At the PET-OMat-S+D3(BJ) (machine-learned potential) level, WS2 in P63/mmc (-2% biaxial strain in the (0001) plane) shows a lowest zone-centre optic mode frequency (negative when imaginary) of 22.31 cm^-1.
According to PBEsol+D3, Zn4S3O in Cm (-1.2% biaxial strain in the (010) plane) has a conduction-band effective mass of 0.19 mₑ.
At the GGA-PBEsol level, LiIrIn2 in Fm-3m shows a cell volume per atom of 16.7 A^3/atom. Experiment gives it a volume of 16.88 Å³/atom (diffraction).
According to GGA-PBE, Al2NP in R-3m has an elastic stiffness constant C13 of 92.52 GPa, an elastic stiffness constant C33 of 310.7 GPa, an elastic stiffness constant C44 of 72.09 GPa, a direction-averaged Drude plasma frequency of 5.670 eV, an unscreened plasma energy in the basal plane of 6.142 eV and a Drude ħω_p (c-axis component) of 4.585 eV.
At the GGA-PBE level, a freestanding sheet of SnSeTe shows a ⟨dNN⟩ of 2.834 angstrom, a vertical height h between the lowest and highest atoms of 3.397 angstrom, an a of 3.984 angstrom and a ⟨d⟩ from the Sn site to its 6 NNs of 2.861 angstrom.
According to MACE-MPA-0 (machine-learned potential), ordered Hf0.25Zr0.5Ti0.25Si in Pmm2 has a ΔEf of -0.53 eV atom⁻¹.
At the PBE0 level, InAlSb2 in P-4m2 (-0.5% uniaxial strain along [100]) shows a theoretical Eg^dir of 1.930 eV.
According to vdW-DF-cx, Hf2NbTi5Si8 in Pmm2 has a density of states within about 0.4 eV of the Fermi energy of 0.576 states/eV per atom.
According to GGA-PBEsol, a sheet of GeSb2Te4 has a VBM depth below vacuum of 4.84 eV.
At the PET-OMAD-S (machine-learned potential) level, a freestanding sheet of MoSSe (+1.2% uniaxial strain along a shortest lattice vector) shows a lowest zone-centre optic mode frequency (negative when imaginary) of 201.5 cm^-1.
At the GGA-PBE level, CuBiOTe in P4/nmm (+3% uniaxial strain along [001]) shows a cell volume per atom of 20.4 A^3/atom.
According to r²SCAN, Ta4VC5 in C2/m (at 6 GPa) has a cell volume per atom of 10.6 A^3/atom.
At the r²SCAN level, NaLaTi2O6 in Amm2 (remark: doubtful: it includes the strain energy of another functional's geometry) shows a ΔEf of -3.38 eV atom⁻¹.
According to PBE0@PBE, ordered CdSe0.25Te0.75 in P3m1 (+2% biaxial strain in the (0001) plane) has a theoretical electronic band gap of 1.68 eV.
According to GGA-PBEsol, Ni6AuCu2Sn3 in Immm (+2% biaxial strain in the (100) plane) has a cell volume per atom of 13.6 A^3/atom.
At the SevenNet-0 (machine-learned potential) level, NaLaPb2O6 in Amm2 shows a lowest zone-centre optic mode frequency (negative when imaginary) of -135.1 cm^-1.